First-principles data

RbAlSe2 [I-42d] by r2SCAN+rVV10 → cell volume per atom 29.4 Å3/atom
B2 TiRu [Pm-3m] by r²SCAN → heat of formation -0.83 eV/atom; vs experimental value: formation enthalpy -154 kJ/mol (by calorimetry)
tetragonal Fe4NiAl8 [I4/mmm] by r²SCAN → maximum local moment m_max 0.79 μ_B, volume magnetization μ0M 0.00 T, magnitude of the spin polarisation P at the Fermi energy 0.0 %, energy gain of the FM state over the most stable alternative spin configuration -8 meV per magnetic atom
clinopyroxene CaCoSi2O6 by r2SCAN+rVV10 → magnetic moment 0.00 μ_B/atom
hexagonal Eu3CuBe2Ge3 [P-6m2] by r²SCAN → cell volume per atom 20.8 Å3/atom
tetragonal BaMnBeAs2 [I-4m2] by r2SCAN linear response, Monte Carlo → linear-response Néel temperature TN 360 K
triclinic Mg(SO3F)2·2H2O [P-1] by DD-r2SCANH → excess of the smallest direct bandgap over the fundamental bandgap at the DD-r2SCANH level 0.00 eV
tetragonal BaMnBiAs [I4/mmm] by r²SCAN → maximum local moment m_max 4.10 μ_B, volume magnetization μ0M 0.00 T, magnitude of the spin polarisation P at the Fermi energy 0.0 %, energy gain of the FM state over the most stable alternative spin configuration -329 meV per magnetic atom